{"compound": "3C-gallium phosphide", "system": "V_Ga defect, charge -2, spin 1/2, about C3v symmetry, nucleus: Ga with 4 P at 2.36 to 2.37 Å, 4.5 Å from the atom with the most spin, mean of 3 alike", "method": "PBEsol on HSE06 geometries", "atomic spin population (Voronoi partitioning) [electrons]": 0.000}
{"compound": "Li atom adsorbed on free-standing defective graphene with a tetravacancy, one C and its first-neighbour shell being absent", "method": "rev-vdW-DF2 on r2SCAN+rVV10 geometries", "remark": "the same calculation in r2SCAN+rVV10 missed its lab check", "E_ads at the most favorable site, referenced to the isolated atom, positive for binding [eV]": 2.74, "transition-state energy for penetration relative to the free atom [eV]": -2.63, "energy at the global minimum site vs. adatom on the pristine sheet [eV]": -1.43, "energy relative to an adatom on the pristine sheet at the transition state for passing through [eV]": -1.32}
{"compound": "hydroxylated m-HfO2(001) with 7.6 bridging OH/nm²", "system": "band of the bend of OH bonded to three Hf (mixed with the bend of OH bonded to two Hf; the higher in wavenumber of 2 such; one mode per cell) at the reacting site after the step O-H* + HfCl4 → O-HfCl3* + HCl, cell covering 1.1 square nanometres", "method": "PBEsol", "remark": "not checked against measurements; the product may have lower forms", "integrated IR absorption intensity per cell, polarised along the surface normal [km/mol]": 52}
{"compound": "Si at the Σ13 (431)[-111] symmetric tilt grain boundary in bcc Mo", "system": "solute coverage of one atom per 1.01 nm²", "method": "PBEsol", "remark": "only its sign in r2SCAN was checked against measurements", "Rice-Wang ΔW_sep per solute, most favorable free-surface site on either side of the fracture (< 0 embrittling) [eV]": -0.72}
{"compound": "the reaction CH3CH2CH2CH* → CH3CH2CH2C* + H* on Si-terminated HfSi(210) (axes b < c < a)", "method": "rev-vdW-DF2", "remark": "this method missed its lab check", "activation energy (E_a) relative to the adsorbed reactant state [eV]": 1.11}
{"compound": "glassy Si2N2O", "system": "reaction Si-N + HBr → Si-Br + H-N of one molecule with one Si-N bond, lowest located in a site search for this bond type", "method": "r2SCAN on r2SCAN+rVV10 geometries", "remark": "the same calculation in r2SCAN+rVV10 missed its lab check on reaction energies; a learned potential made the glass", "reaction energy ΔE referenced to the isolated molecule and the bare glass, negative if favorable [eV]": -0.53}
{"compound": "cubic AlIr", "space_group": "Pm-3m, #221", "system": "randomly distributed H interstitials, defect-to-lattice-site ratio 11.8:100", "method": "PBEsol", "remark": "a cell changed shape, which a film might not allow; not fully relaxed", "root-mean-square displacement of atoms from their ideal lattice positions [angstrom]": 0.14, "largest principal strain against the perfect crystal at equal volume (in any cell, uncertain by up to 2 points) [%]": 7.1, "average interstitial–Al coordination number": 2.7, "average interstitial–Ir coordination number": 2}
{"compound": "tetragonal P42/nmc Hf0.5Zr0.5O2 with Mg substituting 6.25% of the cation sites and charge-compensating vacancies on 3.12% of the O sites", "system": "epitaxially strained to the (001) plane of the polar phase at -2% biaxial strain, in its own lowest-energy orientation, single Hf15Zr15Mg2O62 SQS", "method": "HSE06 on r2SCAN+rVV10 geometries", "remark": "not checked against measurements; the tetragonal cell is distorted, and is tetragonal only on average", "computed electronic band gap (counting any defect levels) [eV]": 5.73}
{"compound": "bare NiSi(010), in the setting Pnma, whose b is the shortest axis", "system": "butanethiol adsorbed, 1.13 nm² cell, gas at 10 Pa", "method": "transition-state theory on r2SCAN+rVV10", "remark": "not checked against measurements; the slab has a lower form", "log10 θ_mol,eq (fractional, non-reactive) at 250 °C": -1.0}
{"compound": "(110) surface of niobium carrying 0.8 Cl per nm² on the terrace", "system": "etch step *NbCl2 + *Cl → NbCl3(g) (the Nb is an adatom, and takes Cl from the terrace), simulation cell with a 1.23 nm² cross-section parallel to the surface", "method": "r2SCAN+rVV10", "remark": "not checked against measurements; a higher saddle may lie on the way; the saddle may be that of another motion", "E_a [eV]": 0.65, "reverse barrier height referenced to the adsorbed products [eV]": 0.05}
{"compound": "orthorhombic rhodium silicide", "space_group": "Pnma, #62", "system": "V_Rh defect", "method": "r2SCAN + transition-state theory with r2SCAN vibrations", "remark": "this method missed its lab check on diffusion in compounds; a lower path may exist", "log10 of the defect diffusion coefficient along the c axis in cm²/s at 300 °C": -29.6}
{"compound": "oxygen-deficient m-HfO2, S.G. P21/c, 4.69% of the oxygen sublattice vacant without charge compensation", "system": "Hf32O61 supercell, cell shape and volume relaxed to zero stress", "method": "r2SCAN+rVV10", "mean Bader charge on Hf atoms [e]": 2.60, "mean Bader charge on O atoms [e]": -1.36}
{"compound": "cassiterite (tin dioxide)", "system": "N_O defect, q = -1", "method": "r2SCAN", "on-site spring constant k_min of nitrogen in the most compliant direction [eV/Å²]": 3.4, "on-site force constant of N along the intermediate principal axis [eV/Å²]": 24.1, "on-site spring constant k_max of nitrogen in the direction of greatest stiffness [eV/Å²]": 35.9}
{"compound": "gas-phase reaction AsH2(tBu) → AsH2 + tBu", "method": "ωB97M(2)//PBE0-D3(BJ)", "bond-breaking enthalpy at 298 K [kJ mol⁻¹]": 248.1}
{"compound": "La-substituted wurtzite AlN (4.17% cation-site substitution)", "system": "unstressed, one Al46La2N48 SQS, uniform polarity inversion across the flat-layer hexagonal state", "method": "r2SCAN+rVV10", "remark": "not checked against measurements", "polarization switching barrier [meV per formula unit]": 268.0, "energy offset of the reversed-polarization state from the starting state, without dopant migration [meV per formula unit]": 0.0, "P_sp (half the switching charge along c) [μC/cm²]": 131.6}
{"compound": "CH3N(CH2)CH3(ads) on RuAl(100) with Al termination", "method": "rev-vdW-DF2", "remark": "this method missed its lab check", "formation energy (gas-phase references: CH4, NH3, H2) [eV]": 1.77}
{"compound": "amorphous oxide with a metal composition of In:Ga:Zn = 4:2:3", "system": "O atom (bonded to 3 In; 2.57 Å from the defect) at interstitial H (charge -1; as a hydroxyl; nearest metals In at 2.3 Å, In at 2.5 Å, Zn at 2.5 Å, In at 2.6 Å and In at 2.8 Å)", "method": "r2SCAN", "remark": "such values missed their lab check; a learned potential made the glass; metals trap two of the electrons, and in HSE06 such forms are almost never as stable as charge +1", "electric quadrupole coupling constant C_Q of the O-17 nucleus [MHz]": 3.97, "EFG asymmetry parameter η": 0.12}
{"compound": "indium zinc oxide (amorphous, 5 In per 1 Zn)", "system": "O atom (bonded to 3 In; 2.81 Å from the defect) at interstitial H (charge +1; as a hydroxyl; nearest metals Zn at 2.6 Å, In at 2.7 Å, Zn at 2.8 Å, In at 2.9 Å and In at 3.2 Å)", "method": "r2SCAN", "remark": "not checked against measurements; a learned potential made the glass; without the cell's charged background, about 0.2 eV higher per unit of positive charge; with the core hole its sign may differ", "initial-state chemical shift of the O 1s binding energy from its mean in the defect-free film [eV]": -0.16, "defect-induced initial-state shift in the O 1s binding energy of the same atom [eV]": 0.17}
{"compound": "rock-salt magnesium oxide", "system": "K_Mg defect, q = -1", "method": "HSE06", "on-site IFC of K (isotropic) [eV/Å²]": 15.2}
{"compound": "Sr2TiO4 in the Ruddlesden-Popper structure", "system": "(001)-oriented film under -0.5% biaxial strain, space group I4/mmm", "method": "PBEsol", "remark": "not checked against measurements", "computed electronic band gap [eV]": 2.03}
{"compound": "cubic aluminum", "space_group": "Fm-3m, #225", "system": "open step edge parallel to [11-2] between (111) terraces, unreconstructed, monatomic step, from vicinal (354), terrace width 11.4 Å", "method": "r2SCAN+rVV10 on rescaled PBEsol geometries", "remark": "rough, as it depends on the slab's thickness; such dipoles came out smaller than the few measured ones", "dipole moment per step-edge period μ_step (positive for a work function decrease) [D]": -0.124}
{"compound": "AuCu3-type Pd3La", "method": "PBEsol", "lattice constant a [angstrom]": 4.151, "observed": "a = 4.226 Å (295 K)"}
{"compound": "gas-phase dissociation PMe2 → PMe + CH3", "method": "PBE0-D3(BJ)//ωB97X-D3(BJ)", "remark": "not checked against measurements", "bond dissociation energy D_0 [eV]": 2.88}
{"compound": "an isolated pair of neutral Ti atoms", "system": "lowest electronic state found, spin-unrestricted", "method": "scalar-relativistic MP2", "remark": "unlike r2SCAN's", "net number of unpaired electrons at 0.9 Å": 0.00, "net number of unpaired electrons at 1 Å": 2, "net number of unpaired electrons at 1.1 Å": 2, "net number of unpaired electrons at 1.2 Å": 2, "net number of unpaired electrons at 1.3 Å": 2, "net number of unpaired electrons at 1.6 Å": 0.00}